| formula | space group | case | theory | remark | result | lab value |
|---|---|---|---|---|---|---|
| trigonal RaSb<sub>2</sub>O<sub>6</sub> | P-31m | (0001) plane strained biaxially by +3% | SCAN0 | - | calculated bandgap 4.96 eV | - |
| orthorhombic Ga<sub>4</sub>BPAs<sub>4</sub> | Imm2 | (100) plane strained biaxially by -1% | r²SCAN | - | E<sub>strained</sub> − E<sub>unstrained</sub> 2.441 meV atom⁻¹; average in-plane normal stress (+ tensile, − compressive) -1.959 GPa | - |
| triclinic Mg<sub>2</sub>MnN<sub>3</sub> | P-1 | uniaxially strained by -1% along [001] | r²SCAN | - | magnetic moment per atom 0.00 Bohr magnetons per atom | - |
| orthorhombic ordered In<sub>0.5</sub>Al<sub>0.5</sub>P<sub>0.25</sub>As<sub>0.75</sub> | Cmmm | - | GGA-PBEsol | - | N(E) within ~0.2 eV of E<sub>F</sub> 0.468 states/eV per atom | - |
| rhombohedral SrBiFeTiO<sub>6</sub> | R3 | - | optB88-vdW+U | not the ground state | highest spin moment of any atom 4.236 Bohr magnetons | - |
| monoclinic Sn<sub>3</sub>WTe<sub>2</sub>S<sub>2</sub>Se<sub>4</sub> | Pm | - | rev-vdW-DF2 | - | formation energy per atom -0.23 eV/atom | - |
| rhombohedral YCo<sub>2</sub>NiGa<sub>4</sub> | R-3m | uniaxially strained by -1.5% along [0001] | HSE | - | V/N 14.7 Å³/atom | - |
| hexagonal-diamond germanium | - | under +4.5% shear between [0001] and [1-100] | N12 | - | E<sub>strained</sub> − E<sub>unstrained</sub> 5.578 meV atom⁻¹; shearing stress 1.756 GPa | - |
| K4ThO4 | C2/m | - | HSE | - | calculated E<sub>g</sub> (direct) 2.702 eV; G<sub>H</sub> 17.26 GPa; E<sub>VRH</sub> 43.54 GPa; VRH Poisson's ratio 0.261; polycrystalline longitudinal elastic wave velocity v<sub>l</sub> 3.670 km s⁻¹; speed of sound (shear waves, polycrystal) 2.087 km s⁻¹ | - |
| SrMgGa4 | P-6m2 | - | vdW-DF-cx | - | formation energy per atom -0.40 eV/atom | - |
| RbYS2 | R-3m | +3.6% shear strain between [11-20] and [0001] | r²SCAN | - | E<sub>strained</sub> − E<sub>unstrained</sub> 3.097 meV atom⁻¹; shearing stress 1.003 GPa | - |
| ZnSnGeO₅ | C2/c | - | r²SCAN | doubtful | hole conductivity effective mass (directional harmonic mean) 1.534 m0 | - |
| orthorhombic Pt<sub>4</sub>P<sub>2</sub>O<sub>9</sub> | Pnma | - | GGA-PBEsol | - | lowest Γ-point phonon frequency excluding acoustic modes (imaginary reported as negative) 17.50 cm⁻¹ | - |
| tetragonal magnesium boron nitride | P4/mmm | (001) plane strained biaxially by -1% | HSE | - | calculated bandgap 1.43 eV | - |
| KBaSb | P-62m | - | N12 | - | bulk modulus K 21 GPa | - |
| hexagonal ErTi<sub>3</sub>N<sub>4</sub> | P6<sub>3</sub>/mmc | - | r²SCAN | - | magnetic moment per atom 0.36 Bohr magnetons per atom | - |
| rock-salt ScSb | Fm-3m | - | HISS | - | V/N 25.3 Å³/atom | volume = 24.87 Å³/atom (diffraction) |
| orthorhombic PbHgSe<sub>2</sub> | Amm2 | - | rev-vdW-DF2 | - | formation energy per atom -0.21 eV/atom | - |
| rhombohedral CaY<sub>2</sub>ZrO<sub>6</sub> | R3 | - | LAK | doubtful | hole conductivity effective mass (directional harmonic mean) 2.846 m0 | - |
| tetragonal K<sub>2</sub>SeF<sub>2</sub>Cl<sub>4</sub> | I4/mmm | - | GGA-PBEsol | - | formation energy per atom -1.54 eV/atom | - |
| monoclinic MnPdSeS<sub>3</sub> | Cm | uniaxially strained by -0.8% along [010] | DFT-LDA | - | calculated bandgap 0.00 eV | - |
| Cd2CoC10N4O8H14Cl4 | P-1 | - | DSH | - | magnetic moment per atom 0.07 Bohr magnetons per atom | - |
| Mo2Cu3Ni3 | P-6m2 | +3.6% shear strain between [0001] and [11-20] | TPSS | - | N(E) within ~0.2 eV of E<sub>F</sub> 1.298 states/eV per atom | - |
| orthorhombic ordered CrTeBr<sub>0.5</sub>I<sub>0.5</sub> | Pmm2 | magnetic ordering: ferromagnetic | rev-vdW-DF2 | - | magnetic moment per atom 1.02 Bohr magnetons per atom | - |